[r2SCAN] Ru2Ba3NaO9 in P63/mmc, no. 194 (remark: not the ground state): lattice constant a = 5.864 Å, lattice constant c = 14.51 Å [lab value: a = 5.873, c = 14.468 Å (293 K, diffraction)]
[r2SCAN] Zn3Se2Te in I-4m2, (100) surface, 8.2 Å film: electron affinity = 3.5 eV
[HSE06] Hf3SiN in Cmcm, (110) surface, 12.9 Å film: theoretical band gap = 0.0 eV
[mBEEF] (11-20) Ca2SrN2 surface in P-3m1, no. 164, film thickness 7.9 Å: ionization potential = 2.8 eV
[HSE06] (001) NiVGe surface in Pnma, no. 62, film thickness 14.0 Å: work function = 4.5 eV
[PBEsol] cubic perovskite rubidium lead bromide: theoretical band gap = 1.4 eV
[DD-RSH-CAM] kagome-staircase nickel orthovanadate: theoretical widest gap near the Fermi level = 4.579 eV, theoretical gap between filled and empty levels = 4.579 eV, largest spin moment on one atom = 1.829 μB [lab value: band gap 2.35 eV (Kagome staircase, commensurate antiferromagnetic state, single crystal, 1.6 K, optical absorption), ordered moment 2.4 μB (single crystal, for Ni, 0.1 K, single-crystal neutron diffraction)]
[LDA] RbKCl2F12 in R-3 (remark: doubtful: it includes the strain energy of another functional's geometry): energy of mixing from KClF6 and RbClF6 in the R-3 structure = 1.159 meV/atom